| Formula | Space group | Case | Theory | Atomic volume [Å^3/atom] | measured |
|---|---|---|---|---|---|
| HfZrCo2Ni2Zn2 | P-4m2 | - | SevenNet-l3i5 (machine-learned potential) | 14 | - |
| Ba4AsBr5 | Immm | - | DFT-r2SCAN | 41 | - |
| Sn2Si5C4Ge3 | R3m | at 1 GPa | r²SCAN+rVV10 | 16 | - |
| tin selenide (SnSe) | I4/m | at 3 GPa | DFT-PBEsol | 28 | SnSe (Fm-3m) at ambient pressure: volume = 27.27 Å³/atom (diffraction) |
| Pb4CdS5 | Immm | - | PET-OMat-S (machine-learned potential) | 26 | - |
| layered hexagonal MgMoN2 | - | - | DFT-r2SCAN | 10 | volume = 9.68 Å³/atom (298 K, diffraction) |
| ScNiLiAl | F-43m | - | BEEF-vdW | 15 | - |
| Ru2As3P | Pm | -2.4% biaxial strain in the (001) plane | PET-OMAD-S (machine-learned potential) | 15 | - |
| NbW2Mo8 | C2/m | -0.8% biaxial strain in the (010) plane | DFT-HSE06 | 15 | - |
| Nb2CrMo | P4/mmm | - | MACE-MPA-0 (machine-learned potential) | 16 | - |
| IrTe6I3 | R-3c | - | DFT (LDA) | 32 | - |
| C3BrN | P21/m | at 8 GPa | r²SCAN+D3(BJ) | 14 | - |
| Hf2Ir2Co2InPb | P-4m2 | - | PET-OMat-S (machine-learned potential) | 17 | - |
| TaNb5C6 | R32 | -1% biaxial strain in the (0001) plane | PET-MAD-S 1.6 (machine-learned potential) | 13 | - |
| Sn2Ge3C | Cm | - | DFT-r2SCAN | 22 | - |
| ScNb2In3 | Cmmm | - | DFT-r2SCAN | 20 | - |